DFT results

formula & symmetry & method & remark & result & lab value \\
\hline
α-CuInSe$_{2}$ & - & DFT (r2SCAN) & - & Voigt–Reuss–Hill shear modulus 23.40 GPa; Hill-averaged Young's modulus 62.29 GPa; single-crystal elastic constant C11 79.67 GPa; single-crystal elastic constant C12 52.02 GPa; single-crystal elastic constant C13 52.31 GPa; single-crystal elastic constant C33 80.59 GPa & shear modulus 21.81 GPa (polycrystal, 295 K, from pulse-echo speeds of sound), Young's modulus 68.8 GPa (chalcopyrite, ultrasound) \\
Cs$_{2}$SrMnBr$_{6}$ & P$\bar{3}$m1, no. 164 & DFT (PBEsol) & - & Voigt–Reuss–Hill shear modulus 5.49 GPa; Hill-averaged Young's modulus 13.81 GPa; single-crystal elastic constant C11 19.48 GPa; single-crystal elastic constant C12 6.41 GPa; single-crystal elastic constant C13 2.43 GPa; single-crystal elastic constant C33 23.95 GPa & - \\
CsKCd2P2 & P-3m1 & PET-MAD-S 1.6 (machine-learned potential) & - & Voigt–Reuss–Hill shear modulus 22.09 GPa; Hill-averaged Young's modulus 54.14 GPa; single-crystal elastic constant C11 90.33 GPa; single-crystal elastic constant C12 28.39 GPa; single-crystal elastic constant C13 11.13 GPa; single-crystal elastic constant C33 41.52 GPa & - \\
Y$_{2}$PTe & R3m, no. 160 & MACE-MPA-0 (machine-learned potential) & - & Voigt–Reuss–Hill shear modulus 46.88 GPa; Hill-averaged Young's modulus 115.6 GPa; single-crystal elastic constant C11 130.7 GPa; single-crystal elastic constant C12 40.43 GPa; single-crystal elastic constant C13 43.68 GPa; single-crystal elastic constant C33 131.9 GPa & - \\
Ag$_{2}$SnTe$_{3}$ & Fdd2, no. 43 & DFT (PBEsol) & - & Voigt–Reuss–Hill shear modulus 12.56 GPa; Hill-averaged Young's modulus 34.44 GPa; Hill-averaged Poisson ratio 0.371; isotropic aggregate V$_{P}$ 3.157 km s⁻¹; S-wave velocity of the polycrystalline material 1.431 km s⁻¹; elastic Debye temperature θ$_{D}$ 150.7 K & - \\
Sr$_{3}$Ca$_{4}$Zn & P4/mmm, no. 123 & PET-MAD-S 1.6 (machine-learned potential) & - & Voigt–Reuss–Hill shear modulus 10.79 GPa; Hill-averaged Young's modulus 26.33 GPa; single-crystal elastic constant C11 35.38 GPa; single-crystal elastic constant C12 -1.25 GPa; single-crystal elastic constant C13 11.09 GPa; single-crystal elastic constant C33 29.39 GPa & - \\
TiWNi2Si2 & P21/m & SevenNet-0 (machine-learned potential) & - & Voigt–Reuss–Hill shear modulus 51.38 GPa; Hill-averaged Young's modulus 142.2 GPa; Hill-averaged Poisson ratio 0.384; isotropic aggregate V$_{P}$ 5.628 km s⁻¹; S-wave velocity of the polycrystalline material 2.446 km s⁻¹; elastic Debye temperature θ$_{D}$ 349.3 K & - \\
Mg2NH & Fd-3m & PET-MAD-S 1.6 (machine-learned potential) & - & Voigt–Reuss–Hill shear modulus 52.44 GPa; Hill-averaged Young's modulus 130.1 GPa; single-crystal elastic constant C11 112.2 GPa; single-crystal elastic constant C12 69.38 GPa; single-crystal elastic constant C44 93.99 GPa; highest phonon frequency at q = 0 for the cell used in the calculation 842.0 cm⁻¹ & - \\
La$_{2}$PdAgGe$_{2}$ & P$\bar{6}$m2, no. 187 & SevenNet-l3i5 (machine-learned potential) & - & Voigt–Reuss–Hill shear modulus 27.40 GPa; Hill-averaged Young's modulus 73.03 GPa; single-crystal elastic constant C11 135.7 GPa; single-crystal elastic constant C12 79.18 GPa; single-crystal elastic constant C13 49.69 GPa; single-crystal elastic constant C33 74.64 GPa & - \\
Ag$_{2}$PbMnCl$_{6}$ & R$\bar{3}$, no. 148 & PET-OMat-S (machine-learned potential) & - & Voigt–Reuss–Hill shear modulus 5.39 GPa; Hill-averaged Young's modulus 15.28 GPa; single-crystal elastic constant C11 47.14 GPa; single-crystal elastic constant C12 28.20 GPa; single-crystal elastic constant C13 24.74 GPa; single-crystal elastic constant C33 33.49 GPa & - \\
MnCr2TaO8 & Cmmm & PET-OMat-S (machine-learned potential) & not the ground state & Voigt–Reuss–Hill shear modulus 76.20 GPa; Hill-averaged Young's modulus 200.4 GPa; Hill-averaged Poisson ratio 0.315; isotropic aggregate V$_{P}$ 6.817 km s⁻¹; S-wave velocity of the polycrystalline material 3.541 km s⁻¹; elastic Debye temperature θ$_{D}$ 536.2 K & - \\
TaAu5 & P-62m & EAM (force field) & - & Voigt–Reuss–Hill shear modulus 20.65 GPa; Hill-averaged Young's modulus 59.25 GPa; single-crystal elastic constant C11 179.9 GPa; single-crystal elastic constant C12 149.4 GPa; single-crystal elastic constant C13 118.4 GPa; single-crystal elastic constant C33 222.7 GPa & - \\